Formula; Space group; System; Method; Remark; Result; observed
CuTlSSe; I212121; -; r²SCAN; without LO-TO splitting; top optical phonon 281 cm-1; -
NiRh2Al3; P-3m1, #164; -; r²SCAN; -; "density of states within about 0.2 eV of the Fermi level 0.607 states/eV per atom; Drude plasma energy (mean over directions) 5.440 eV; Drude plasma energy (in the basal plane) 5.477 eV; Drude plasma energy (along c) 5.365 eV; resistivity times mean free path, ρλ (mean over directions) 9.409 10⁻¹⁶ Ω m²; resistivity times mean free path, ρλ (in the basal plane) 9.348 10⁻¹⁶ Ω m²"; -
TaVSn; Imma, #74; -; N12; -; density of states within about 0.2 eV of the Fermi level 0.815 states/eV per atom; -
Lu6WO12; R-3; -; PBEsol; -; highest zone-centre vibration of the computed cell 789.6 cm⁻¹; -
SrCa3Rh; Pm-3m, #221; -; PBEsol; -; volume 34.6 Å³/atom; -
fluorine; I4/m, #87; at 2 GPa; HSE06+D3(BJ); without LO-TO splitting; top optical phonon 1102 cm-1; -
Cs2HgGeSe4; I-4, #82; -; LDA; -; energy of formation -0.72 eV/atom; -
AlB2-type hafnium diboride; -; -; rMS-RPBEl; -; calculated band gap 0.00 eV; band gap = 0 eV (a metal, no gap)
lanthanum fluoride selenide; R-3m, #166; -; CAM-B3LYP; -; calculated smallest direct gap 6.338 eV; LaSeF (P4/nmm): band gap = 2.2 eV
Ga7P2As2Sb3; R3m, #160; -; r²SCAN+D3(BJ)-ATM; -; volume 24.3 Å³/atom; -
Ba2NiHg; R3m, #160; -; HSE06; -; volume 39.5 Å³/atom; -
MgTaRh2; P4/mmm; on the lattice of MgWRh2; PBEsol; -; "mean distance to the nearest neighbour 2.696 Å; mean distance from the Ta site to its 12 nearest neighbours 2.741 Å"; -
SnSi2; Imma; -0.75% biaxial strain in the (001) plane; rSCAN; -; density of states within about 0.2 eV of the Fermi level 0.096 states/eV per atom; -
CaScP; P4/nmm, #129; -; PET-MAD-S 1.6 (machine-learned potential); -; "elastic constant C44 54.97 GPa; Poisson's ratio (Hill average) 0.215; longitudinal speed of sound in a polycrystal 6.663 km/s; transverse speed of sound in a polycrystal 4.016 km/s; elastic Debye temperature 473.2 K"; -
Zr3Pd4Bi4; I-42m, #121; -; r²SCAN; -; volume 24.3 Å³/atom; -
Zr3NbZn2; P4/mmm, #123; -; r²SCAN; -; phonon-limited resistivity at 300 K 56.0 μΩ cm; -
InGaBP3; P3m1, #156; (0001) biaxial strain, ε = +1%; WC; -; calculated smallest direct gap 0.165 eV; -
Sc2In3Ga3N8; P3m1, #156; -; PBEsol; without LO-TO splitting; top optical phonon 687 cm-1; -
CaTeO4; P2/c; -; PBEsol; -; static permittivity 11.5; -
wurtzite cadmium sulfide; P6_3mc, #186; -; HSE06; -; calculated smallest direct gap 1.993 eV; band gap = 2.42 eV (bulk)
chlorine monofluoride; P2_1/c, #14; at 1.5 GPa; HSE06+D3; doubtful: two programs disagree under rVV10; change in volume -14.02 %; -
CaScSe2; P4/mmm, #123; same cell size and shape as CaYSe2; r²SCAN; -; calculated band gap 0.00 eV; -
Zn2CuAl; Cmmm, #65; -; r²SCAN+SOC; -; calculated band gap 0.00 eV; -
Zn2PtAg; P4/mmm, #123; -; r²SCAN; doubtful; mean Fermi velocity 10.08 10⁵ m/s; -